First-principles data

Task: estimate the LAK result for monoclinic AlInN2 [Cm, no. 8] (+3.6% strain along the [010] axis, no transverse cell relaxation).
Answer: electron effective mass m* 0.21 mₑ

Q: What does MACE-MPA-0 (machine-learned potential) give for trigonal Zn2Cd3SnO6 [P3m1, no. 156]?
A: The lowest ω_opt(Γ) (< 0 if imaginary) is -32.00 1/cm.

Task: estimate the MACE-MPA-0+D3(BJ) (machine-learned potential) result for tetragonal TaAlCa2O6 [P4/mmm, no. 123].
Answer: volume per atom 11.7 Å³ per atom

Q: What does r2SCAN meta-GGA give for hexagonal ZnLi6S4 [P63mc, no. 186]?
A: The ΔHf is -1.38 eV/atom.

Task: estimate the MACE-MPA-0 (machine-learned potential) result for tetragonal Zr2Hf3O10 [I4/mmm, no. 139] (under biaxial strain of +3% in the (001) plane, other dimensions fixed).
Answer: strain energy per atom 36.86 meV/atom and half-trace of the in-plane stress tensor (compression negative) 16.69 GPa

Task: estimate the GGA-PBE result for trigonal Zn2MnMg3O6 [P3m1, no. 156] (P3m1 site ordering, fraction of unlike pairs = 0%).
Answer: calculated E_gap 0.00 eV

Q: What does GGA-PBEsol give for beta-tridymite silicon(IV) oxide [P63/mmc, no. 194]?
A: The electron effective mass m* is 0.59 mₑ.
Experimentally, SiO2 (amorphous) has an electron mass of 0.5 m_e (film, tunnelling effective mass, thermally grown thin oxide, Fowler-Nordheim tunnelling).

Q: What does PET-OMat-S (machine-learned potential) give for trigonal ZnCoO2 [P3m1, no. 156] (-2% (0001) biaxial strain) (remark: not the ground state)?
A: The strain energy per atom is 6.348 meV/atom and the half-trace of the in-plane stress tensor (compression negative) is -3.914 GPa.

Q: What does rVV10 give for hexagonal titanium disulphide [P63/mmc, no. 194] (remark: without LO-TO splitting)?
A: The highest optical phonon frequency at Γ is 371 1/cm.

Task: estimate the SevenNet-0 (machine-learned potential) result for FePt3 [P4/mmm] (+0.8% uniaxial strain along [001]).
Answer: volume per atom 14.6 Å³ per atom
In the lab, unstrained FePt3 (Pm-3m) shows a volume of 14.42 Å³/atom (diffraction).

Q: What does GGA-PBE give for orthorhombic Mn2Zr3Ge6 [Pmmn, no. 59]?
A: The largest on-site spin moment is 2.110 μB.

Task: estimate the GGA-PBE result for CsNaPb2Br6 [P4/mmm].
Answer: volume per atom 43.3 Å³ per atom

Q: What does GGA-PBEsol give for rhombohedral TaZrCSi [R3m, no. 160]?
A: The ΔHf is -0.61 eV/atom.

Q: What does SCAN give for chernovite (yttrium orthoarsenate) (remark: doubtful: it includes the strain energy of another functional's geometry)?
A: The ΔHf is -2.69 eV/atom.

Task: estimate the GGA-PBEsol result for monoclinic GST225 [Cm, no. 8] (+2.4% (100) biaxial strain).
Answer: half-trace of the in-plane stress tensor (compression negative) 2.102 GPa

Task: estimate the AM05 result for rhombohedral Pb2SSe [R-3m, no. 166].
Answer: structural energy difference relative to the Pmm2 form -10.34 meV/atom

Task: estimate the GGA-PBE result for monoclinic SnHfO4 [P2/c, no. 13].
Answer: volume per atom 12.4 Å³ per atom

Q: What does GGA-PBE give for rhombohedral Al2LuLaO6 [R3, no. 146] (+1% (0001) biaxial strain)?
A: The volume per atom is 10.9 Å³ per atom.

Task: estimate the r2SCAN+rVV10 result for rhombohedral WTiN2 [R-3m, no. 166] (at a pressure of 3 GPa).
Answer: calculated E_gap 0.00 eV

Task: estimate the LDA+U result for AuAlTi2O6 [Pmm2] (at 15 GPa) (remark: doubtful).
Answer: direction-averaged hole mass mh (harmonic mean) 1.740 mₑ

Task: estimate the PET-OMAD-S (machine-learned potential) result for Y2FeCo3B4 [C222] (+1.2% uniaxial strain along [001]).
Answer: strain energy per atom 1.541 meV/atom and uniaxial stress (tension positive) 3.522 GPa

Task: estimate the PET-OMat-S (machine-learned potential) result for rock-salt zinc monoxide.
Answer: volume per atom 10.2 Å³ per atom
As measured, ZnO (P63mc) has a volume of 11.90 Å³/atom (293 K, diffraction).

Q: What does GGA-PBEsol give for trigonal Cd4S2SeTe [P3m1, no. 156] (remark: doubtful)?
A: The Voigt–Reuss–Hill shear modulus is 11.56 GPa, the Young's modulus (Voigt–Reuss–Hill average) is 32.28 GPa, the elastic stiffness constant C11 is 66.06 GPa, the elastic stiffness constant C12 is 50.50 GPa, the elastic stiffness constant C13 is 37.77 GPa and the elastic stiffness constant C33 is 84.71 GPa.

Q: What does GGA-PBEsol give for orthorhombic Ni2PdPtFe4 [Pmm2, no. 25] (-1.5% (100) biaxial strain)?
A: The maximum distance from Ni to its first-shell neighbors is 2.597 angstrom and the strain along the (100) plane normal is 1.894 %.